Compound; Symmetry; expt.; Theory; Remark; Volume [Å³ per atom]
farringtonite Mg3(PO4)2; -; volume 10.99 Å³/atom (diffraction); PBE; -; 12.7
K2Te; Fm-3m; volume 46.50 Å³/atom (diffraction); PBE+D3; -; 44.0
Cs2 F6 Hf1; P-3m1, no. 164; volume 19.65 Å³/atom (diffraction); PBE+D3; -; 20.2
Nd10 O1 Se14; I41/acd, no. 142; volume 25.10 Å³/atom (293 K, diffraction); PBE+D3; -; 24.9
Cd1 Ge2 O1 S6 Sr2; P-421m, no. 113; -; MS2; -; 24.2
rock-salt RbCl; Fm-3m; volume 35.63 Å³/atom (diffraction); HSE06+D3; -; 34.4
NaAlGe; P4/nmm; volume 21.46 Å³/atom (diffraction); optB86b-vdW; -; 21.2
demicheleite-(I) (BiSI); Pnma, no. 62; volume 29.62 Å³/atom (diffraction); PBE0; it relaxed far from the starting structure; 33.5
Cl1 Mo1 Na3 O4; P4/nmm, no. 129; volume 16.66 Å³/atom (296 K, diffraction); HSEsol; -; 16.2
B2 HfCo; -; volume 15.84 Å³/atom (diffraction); PBE+D3; -; 15.4
Ag1 Bi1 P2 Se6; R-3, no. 148; volume 25.30 Å³/atom (293 K, diffraction); optB88-vdW; -; 26.1
MgCu2-type HfMo2; -; volume 18.13 Å³/atom (diffraction); SCAN; -; 17.6
rocksalt CaS; Fm-3m, no. 225; volume 23.03 Å³/atom (diffraction); PBE; -; 23.3
Nb2 S11 Tl4; P-1, no. 2; volume 25.44 Å³/atom (diffraction); optB86b-vdW; -; 25.5
K2B4O7; P-1; volume 11.92 Å³/atom (diffraction); LDA; -; 11.3
B3 Cs1 Ge1 O7; Pna21, no. 33; volume 13.69 Å³/atom (293 K, diffraction); HSE06; -; 14.2